Calculated properties

When the K-Sc-Ir-Au compound KSc$_5$Ir$_4$Au$_2$ (P4/mmm) is calculated with DFT-r2SCAN, the average volume per atom is 18.5 Å^3/atom.
We ran DFT-r2SCAN on the barium gold oxide BaAu$_2$O$_4$ (Pnma) and found that its average volume per atom is 17.9 Å^3/atom. Measurements on BaAu2O4 (I41/a) find a volume of 15.14 Å³/atom (diffraction).
When the technetium cadmium arsenide TcCd$_7$As$_{16}$ (I222) is calculated with r²SCAN+rVV10, the average volume per atom is 24.4 Å^3/atom.
We ran DFT-r2SCAN on AlVSiO$_6$ (I$\bar{4}$2d) and found that its average volume per atom is 16.9 Å^3/atom.
We ran DFT-r2SCAN on the Ba-Hg-In compound Ba$_2$Hg$_5$In (Pmmn) and found that its average volume per atom is 30.8 Å^3/atom.
When the Hf-Cu-Ga compound HfCu$_6$Ga$_6$ (Immm) is calculated with DFT-r2SCAN, the average volume per atom is 13.8 Å^3/atom.
We ran r²SCAN+rVV10 on the strontium zirconium antimonide SrZrSb (P4/nmm) and found that its average volume per atom is 29.1 Å^3/atom.
When Fe2GaB2H (Cmmm) is calculated with DFT-r2SCAN, the average volume per atom is 8.2 Å^3/atom.